DFT results

With HSE06, we obtain for AgCaPO4 (Cmcm) a calculated electronic band gap of 3.79 eV.
Calculations on potassium tetrathiomolybdate (K2MoS4) (Pnma) with HSE06 yield a calculated electronic band gap of 2.17 eV.
Calculations on the yttrium rhodium germanide Y2RhGe (P21/m) with r2SCAN yield a calculated electronic band gap of 0.00 eV.
With PBEsol, we obtain for the lanthanum magnesium germanide La4Mg7Ge6 (C2/m) a calculated electronic band gap of 0.00 eV.
Calculations on Na2Nb4O11 (Cc) with r2SCAN yield a calculated electronic band gap of 3.27 eV. As measured, Na2Nb4O11 (C2/c) has a band gap of 3.6 eV (powder).
Calculations on Sm3TmO6 (Ia-3) with HSE06 (remark: 4f levels left out) yield a calculated electronic band gap of 5.07 eV.
Calculations on InAsSe (Pnma) with r²SCANh yield a calculated electronic band gap of 1.41 eV.
With HSE06+D3, we obtain for InAl2P3 (Cc) a calculated electronic band gap of 2.26 eV.